Within r2SCAN+D3(BJ)-ATM, Cd2ThS4 [Cmmm] is found to have a formation energy of -1.34 eV/atom. Within GW (G₀W₀@r2SCAN), Ga3Al2N5 [Imm2] is found to have a computed band gap of 3.97 eV. Experimentally, Al0.4Ga0.6N (alloy, wurtzite, P63mc) has a band gap of 4.22 eV (film, 295 K, optical transmission). Ti2NbIn [P4/mmm, no. 123] was studied in DFT (LDA), where its density of states within about 0.2 eV of the Fermi level equals 1.039 states/eV per atom and its mean Fermi velocity equals 3.123 10⁵ m/s. Within PBEsol+D3, BaLuO6Br [P312, no. 149] (3 GPa) is found to have a computed band gap of 0.70 eV. Within hybrid DFT (HSE06), Cd7Se2Te5 [C2/m, no. 12] (remark: doubtful: it includes the strain energy of another functional's geometry) is found to have a formation energy of -0.44 eV/atom. Within DFT (r2SCAN), cubic barium zirconate (+1% strain applied along the [001] axis) is found to have a density of 6.140 g/cm³, a mean distance to the nearest neighbour of 2.277 Å, a shortest distance from O to its first shell of neighbours of 2.098 Å, a longest distance from O to its first shell of neighbours of 2.124 Å and a mean transverse strain of -0.208 %. Measurements on unstrained BaZrO3 (perovskite type, Pm-3m) find a density of 6.232 g/cm³ (X-ray cell volume). Within LAK, NbPt2S5Se [P3m1, no. 156] (remark: doubtful: it includes the strain energy of another functional's geometry) is found to have a formation energy of -0.65 eV/atom. Within BLYP+D3, Cd3Ga3Te2SeI3 [P31m] is found to have a volume of 33.8 Å³/atom.